First-principles data

crystal & symmetry & case & experiment & method & remark & result \\
\hline
InN3ScY & Imm2, No. 44 & substitutional Ba impurity at the Y site, substitution level 1/5 & - & DFT (PBEsol) & - & substitution energy 5.8 eV \\
ZnO & F-43m & (110) surface, 6.4 Å film & bulk ZnO (zinc blende, F-43m): band gap = 3.27 eV & DFT-LDA & - & calculated smallest direct gap 1.373 eV \\
As3Ga2In3P2 & R3m, No. 160 & - & - & r2SCAN+D4 & doubtful: it includes the strain energy of another functional's geometry & formation energy -0.4 eV per atom \\
scheelite hafnium germanate & - & (001) facet, 7.9 Å thin film & - & DFT-LDA & - & ionization potential 7.7 eV \\
β-tin elemental silicon & - & - & Si (diamond structure, Fd-3m): density = 2.35 g/cm³ & DFT (PBE) & - & lattice constant a 4.799 Å; lattice constant c 2.680 Å; density 3.023 g/cm³; mean distance to the nearest neighbour 2.491 Å; mean distance from Si to its 6 nearest neighbours 2.554 Å \\
C2TaTi & P4/mmm, No. 123 & - & - & DFT (PBE) & - & volume 11 Å³ per atom \\
Hf2TiVO8 & P1 & - & - & HSE06 hybrid DFT & doubtful & calculated widest gap near the Fermi level 2.733 eV \\
PdRuSi4 & R-3m, No. 166 & neutral interstitial H, 24 atoms per supercell & - & DFT (PBE) & - & density of states within about 0.4 eV of the Fermi level 0.289 states/eV per atom \\
hcp Li & P63/mmc & - & density = 0.544 g/cm³ (hcp, 78 K, X-ray diffraction) & DFT (PBE) & - & density 0.569 g/cm³ \\
baddeleyite-type hafnium(IV) oxide & - & (010) facet, 10.4 Å thin film & HfO2 (phase not stated): electron affinity = 2.5 eV & HSE06@PBE & - & electron affinity 1.6 eV \\
Be2CaGe2 & P4/nmm, No. 129 & - & - & DFT-LDA & - & density of states within about 0.2 eV of the Fermi level 0.159 states/eV per atom \\
GaAlN2 & Pmc21 & Mg substituting for Al, 1 in 8 & - & DFT (PBEsol) & doubtful: the moment doesn't fit the electron count, so bands are partly filled on this k-mesh & net spin moment of the cell 0.587 μB; largest spin moment on one atom 0.028 μB \\
beta-trisilicon tetranitride & P63/m, No. 176 & substitutional In impurity at the Si site, 8.33% In-doped & - & MS2 & - & net spin moment of the cell 0.960 μB; largest spin moment on one atom 0.227 μB \\
Pt2S4SeSn2Te3 & - & free-standing 2D crystal & - & DFT (PBEsol) & doubtful & electron affinity 4.7 eV \\
GeSi2N4 & P21/m & neutral Si interstitial, 28-atom cell & - & HSE06@PBE & doubtful & calculated widest gap near the Fermi level 1.984 eV \\
SnSi2CGe2 & Imm2 & (010) surface, 3.9 Å film & - & PBEsol+D3(BJ) & doubtful: the k-mesh, or the interpolation on it, may be too coarse & density of states within about 0.2 eV of the Fermi level 0.400 states/eV per atom \\
BHfRu & P-62m, No. 189 & - & - & SevenNet-0 (machine-learned potential) & doubtful: it relaxed to a cell whose proportions differ from the given one's by over 8% & volume 13 Å³ per atom \\
AuMgPd6 & P4/mmm, No. 123 & - & - & DFT (PBE) & - & density of states within about 0.4 eV of the Fermi level 0.841 states/eV per atom \\
wurtzite zinc monosulfide & - & - & ZnS (cubic, F-43m): static permittivity = 8.37 (single crystal, 298 K) & DFT (PBE) & - & static dielectric constant 9 \\
AlGa2PSb2 & P3m1, No. 156 & substitutional Ge impurity at the Sb site (next to 1 Al and 3 Ga), substitution level 1/8 & - & DFT (PBEsol) & - & density of states within about 0.4 eV of the Fermi level 0.162 states/eV per atom \\
CdCrSe2 & R3m & - & - & PET-OMat-S (machine-learned potential) & - & bulk modulus 48 GPa \\
AlAs2In2Sb & P3m1, No. 156 & (11-20) facet, 4.3 Å thin film & - & r2SCAN meta-GGA & - & electron affinity 3.6 eV \\
As2GaIn4Sb3 & Cm, No. 8 & (010) facet, 4.4 Å thin film & - & r2SCAN meta-GGA & - & calculated smallest direct gap 1.712 eV \\
ordered Ta0.25Nb0.75N & C2, No. 5 & neutral Ta vacancy, 32-atom supercell, referenced to the pure elements & - & DFT (PBEsol) & - & formation energy 3.8 eV \\
NaSb & P21/c, No. 14 & - & volume = 29.80 Å³/atom (diffraction) & SevenNet-0 (machine-learned potential) & - & volume 31 Å³ per atom \\
orthorhombic Sb2Se3 & Pnma & - & band gap = 1.2 eV (orthorhombic) & r2SCAN+rVV10 & - & calculated widest gap near the Fermi level 1.093 eV; calculated gap between filled and empty levels 1.093 eV \\
BiS2SbSe & - & free-standing 2D crystal & - & PBE+D3(BJ) & - & mean electron effective mass 0.15 electron masses \\
Cd2ZnSTe2 & Imm2 & - & - & DFT-LDA & - & formation energy -0.4 eV per atom \\
Al2Ga3InN6 & C2/m, No. 12 & - & - & r2SCAN+D3(BJ) & - & hole mass (harmonic mean over directions) 0.546 m_e; shear modulus (Hill average) 151.3 GPa; Young's modulus (Hill average) 376.4 GPa; highest zone-centre vibration of the computed cell 721.9 cm⁻¹; energy of mixing from InGaN2 and AlGaN2 in the R-3m structure 58.78 meV/atom; Poisson's ratio (Hill average) 0.243 \\
Mg4O8SiSn & F-43m, No. 216 & neutral Si-on-Mg antisite, 28-atom supercell, referenced to the pure elements & - & r2SCAN meta-GGA & doubtful & formation energy 4.8 eV \\
HfS2Se2Ti & - & substitutional Bi impurity at the Hf site in a sheet, 25% Bi-doped & - & DFT (PBE) & - & height between the outermost atoms 3.155 Å; mean distance from the doped site to its 6 nearest neighbours 2.819 Å; change in area per atom 2.290 % \\
Ge6NbTa2 & C222, No. 21 & - & - & DFT (PBE) & - & lattice constant a 5.006 Å; lattice constant b 8.672 Å; lattice constant c 6.809 Å \\